[DFT-r2SCAN] AlB2-type uranium diboride, spin-unpolarized: shear elastic modulus = 225 GPa, elastic modulus = 499 GPa [observed: UB2 (P6/mmm): shear modulus 130 GPa, Young's modulus 316.3 GPa (polycrystal, resonant ultrasound)]